First-principles data

Formula; Symmetry; Case; Theory; Remark; Result; observed
PtMo3Te2Se6; Pm; -; rVV10; -; formation energy per atom -0.31 eV per atom; -
iridium cobalt silicide IrCo3Si4; R3; neutral Ir vacancy, 32-atom simulation cell, with respect to the elemental phases; AM05; doubtful: it includes the strain energy of another functional's geometry; E_f 1.84 eV; -
ZrTiV2Si8; C222; -; DFT-r2SCAN; -; average distance d_avg from Zr to the 10 nearest atoms 2.707 Å; -
intermetallic FeCo5(001); P2/m; 18.1 Å thick; DFT-PBEsol; -; net magnetization 1.80 μ_B/atom; -
cesium lutetium sulfide CsLuS2; R-3m; -; DFT-PBEsol; -; formation energy per atom -1.86 eV per atom; -
ordered PdGe0.5Si0.5; P4/mmm; -; DFT-PBEsol; doubtful: it includes the strain energy of another functional's geometry; formation energy per atom -0.36 eV per atom; -
ordered GaTe0.5Se0.5; R3m; two-dimensional (2D) nanosheet, 2L; HSE06@PBE; doubtful; ionization energy 5.17 eV; -
Ti2CN; P-3m1; neutral Ti vacancy (next to 3 C and 3 N), 48-atom simulation cell, with respect to the elemental phases; SevenNet-l3i5 (machine-learned potential); -; E_f 6.08 eV; -
beta-iron monoboride; -; -; rev-vdW-DF2; -; calculated bandgap energy 0.00 eV; band gap = 0 eV (a metal, no gap)
lithium metaborate (LiBO2); P2_1/c; neutral B vacancy, 32-atom simulation cell, with respect to the elemental phases; DFT-PBEsol; -; E_f 9.12 eV; -
intermetallic AgIr3; Pm-3m; -; DFT-PBE; -; "crystallographic density D_x 18.73 g/cm³; mean distance to the closest neighbouring atom 2.779 Å; unit-cell edge length a 3.930 Å; average distance d_avg from Ir to the 12 nearest atoms 2.779 Å; average distance d_avg from Ag to the 12 nearest atoms 2.779 Å"; -
ordered W0.5Mo0.5(100); Cmmm; 9.4 Å thick; PET-OMAD-S (machine-learned potential); -; surface energy per unit area 3.92 J/m²; -
ordered Ga0.25Al0.75N; Cm; Ga-site Ge (site 1 of 2), on 1 of 4 sublattice sites; PET-OMat-S (machine-learned potential); -; energy of substitution 1.42 eV; -
rock-salt niobium monocarbide; -; Nb-site Zr, on 1 of 16 sublattice sites; PET-OMAD-S (machine-learned potential); -; energy of substitution -0.86 eV; -
AgBi2S3Br; P2_1/m; -; SevenNet-l3i5 (machine-learned potential); without LO-TO splitting; highest optical phonon frequency at Γ 281 1/cm; -
zinc-blende silicon carbide(110); -; H-passivated thin film, t = 15.5 Å; DFT-r2SCAN; -; ionization energy 5.26 eV; -
BiCuSeO; P4/nmm; neutral Se vacancy, cell size N_atoms = 32; DFT-PBE; -; "mean radial shift ⟨Δr⟩ of the defect's first neighbours (negative if inward) -0.289 Å; maximum atomic displacement in the host lattice 0.291 Å"; -
ordered CdS0.5Se0.5(11-20); R3m; 8.6 Å thick; DFT (LDA); -; EA 4.74 eV; -
Ge3Si5; R3m; As substituting for Ge (site 3 of 3), 1 in 12; GFN1-xTB (tight binding); -; calculated occupied-unoccupied gap 0.000 eV; -
T′-phase lanthanum cuprate; -; -; DFT-PBEsol; -; volume 14.0 A^3/atom; La2CuO4 (Cmce): volume = 13.58 Å³/atom (diffraction)
TiVCo2Si2; Pmn21; -; DFT (LDA); -; density of states within about 0.4 eV of the Fermi energy 0.822 states/eV per atom; -
aluminum indium gallium nitride Al2InGa3N6; P31m; -; PET-MAD-S 1.6 (machine-learned potential); -; Debye temperature Θ_D from the average sound velocity 642.7 K; -
CrB-type YbSi; -; neutral Yb vacancy, 32-atom supercell, Yb-rich conditions; DFT-PBEsol; -; E_f 3.04 eV; -
TiNbC2; R-3m; (11-20) surface, 6.2 Å film; DFT-PBEsol; -; surface energy per unit area 3.74 J/m²; -
intermetallic Co2Pd(100); Immm; 6.5 Å thick; DFT-PBEsol; -; "mean distance to the closest neighbouring atom 2.406 Å; vertical distance between the film's topmost and bottommost nuclei 5.229 Å; shortest interatomic distance 2.346 Å"; -
1T-niobium disulphide; -; two-dimensional (2D) nanosheet, 5L; PBE+D3(BJ); -; density of states within about 0.2 eV of the Fermi energy 0.562 states/eV per atom; -
Ga7AlAs8; Cm; neutral Ga vacancy (site 4 of 5), 32-atom cell; DFT-PBE; -; "mean radial shift ⟨Δr⟩ of the defect's first neighbours (negative if inward) -0.176 Å; maximum atomic displacement in the host lattice 0.235 Å"; -
Ge2Si(100); C2/m; H-passivated thin film, t = 17.8 Å; DFT-PBEsol; -; EA 3.59 eV; -
indium gallium arsenide In2GaAs3; P3m1; neutral Ga vacancy, 24-atom simulation cell, with respect to the elemental phases; DFT-PBE; doubtful; E_f 3.02 eV; -
intermetallic Mn2CoNi; P4/mmm; -; MEAM (force field); doubtful: it relaxed to a cell whose proportions differ from the given one's by over 8%; "C11 109.9 GPa; C12 225.7 GPa; C13 156.0 GPa; C33 216.3 GPa; C44 88.73 GPa"; -
SnSi5; P21/m; -; PET-MAD-S 1.6 (machine-learned potential); -; K_0 77 GPa; -
yttrium niobate (YNbO4); P2/c; (001) slab, 10.5 Å thick; HSE06@PBE; -; ionization energy 8.40 eV; -